DFT results

## tetragonal pentamolybdenum trisilicide (space group No. 140)
PET-OMat-S (machine-learned potential) results
volume: 14.4 Å³/atom
experiment: volume 14.17 Å³/atom (diffraction)

## Cu2ZnGeTe4 (space group I-42m), +2.4% biaxial strain in the (001) plane, other dimensions held
PBE+D3(BJ) results
energy relative to the unstrained cell: 10.55 meV/atom
mean in-plane stress, positive in tension: 2.383 GPa

## 1T-PtSe2 (space group P-3m1), -4.5% biaxial strain in the (0001) plane
PBE+D3(BJ) results
density of states within about 0.2 eV of the Fermi level: 0.229 states/eV per atom
energy relative to the unstrained cell: 49.66 meV/atom
mean in-plane stress, positive in tension: -8.721 GPa

## Mg3Zn2Cd3Te8 (space group Pm)
PET-OMat-S (machine-learned potential) results
shear modulus (Hill average): 13.98 GPa
Young's modulus (Hill average): 37.09 GPa
Poisson's ratio (Hill average): 0.326
longitudinal speed of sound in a polycrystal: 3.368 km/s
transverse speed of sound in a polycrystal: 1.710 km/s
elastic Debye temperature: 176.3 K

## barium calcium tungsten sulfide (Ba2CaWS6) (space group No. 87)
PBE results
volume: 25.3 Å³/atom

## magnesium cobalt oxide (MgCoO2) (space group No. 47)
SevenNet-l3i5 (machine-learned potential) results
volume: 9.8 Å³/atom

## Hf3GeO8 (space group Cmmm)
PET-OMat-S (machine-learned potential) results
volume: 10.6 Å³/atom

## tetragonal lead(II) titanate, -0.8% [001] uniaxial strain
PBE0 results
calculated smallest direct gap: 4.631 eV

## B5GaN5P (space group No. 156), (0001)-plane biaxial strain: -2.4%
PET-OMat-S (machine-learned potential) results
volume: 7.4 Å³/atom

## FeCo3 (space group Pm-3m)
r2SCAN+rVV10 results
remark: doubtful
mean Fermi velocity: 4.834 10⁵ m/s

## GaGe2SbTe5 (space group No. 156)
LDA results
volume: 26.7 Å³/atom

## GeHfO8Ti2 (space group No. 25)
HSEsol results
calculated band gap: 3.83 eV

## Sc2InGaO6 (space group R3), R3 order with 62% unlike pairs
PBE results
energy relative to the R3 order with 100% unlike pairs: 0.994 meV/atom

## PdNi intermetallic (space group No. 187)
PBEsol results
remark: without LO-TO splitting
highest zone-center phonon: 262 cm-1

## CdO6Si2Sn (space group No. 15)
HSE06@PBE results
calculated band gap: 4.13 eV

## ZrHfO4 (space group Cmmm)
LDA results
calculated band gap: 3.57 eV

## ZrN (space group P63/mmc), +1.5% uniaxial strain along [11-20]
LDA results
lattice constant a: 3.150 Å
lattice constant c: 5.399 Å
density: 7.463 g/cm³
mean distance to the nearest neighbour: 2.256 Å
shortest distance from Zr to its first shell of neighbours: 2.256 Å
longest distance from Zr to its first shell of neighbours: 2.279 Å
experiment: unstrained ZrN (cubic, Fm-3m): density 7.3 g/cm³ (293 K)

## ordered In0.25Ga0.25Al0.5Sb (space group No. 115)
r2SCAN results
bulk modulus: 52 GPa

## MoTiS4 (space group P-3m1), -1.5% biaxial strain in the (0001) plane
PBE+D3(BJ) results
lattice constant a: 3.170 Å
lattice constant c: 23.85 Å
density: 4.353 g/cm³
mean distance to the nearest neighbour: 2.397 Å
shortest distance from S to its first shell of neighbours: 2.389 Å
longest distance from S to its first shell of neighbours: 2.403 Å

## TiTaAgCu2 (space group I4mm)
PBEsol results
volume: 14.6 Å³/atom

## CHfN3Zr3 (space group No. 160), (0001)-plane biaxial strain: +2.4%
r2SCAN results
volume: 12.6 Å³/atom

## ordered Zr0.4Ti0.6N (space group No. 12), (001)-plane biaxial strain: -1.5%
PBE results
density of states within about 0.2 eV of the Fermi level: 0.409 states/eV per atom
energy relative to the unstrained cell: 8.363 meV/atom
mean in-plane stress, positive in tension: -8.407 GPa

## BaHfSb2 (space group I4/mmm)
PET-OMat-S (machine-learned potential) results
remark: without LO-TO splitting
highest zone-center phonon: 157 cm-1

## C2SiW (space group No. 6)
PET-OMAD-S (machine-learned potential) results
remark: without LO-TO splitting
highest zone-center phonon: 874 cm-1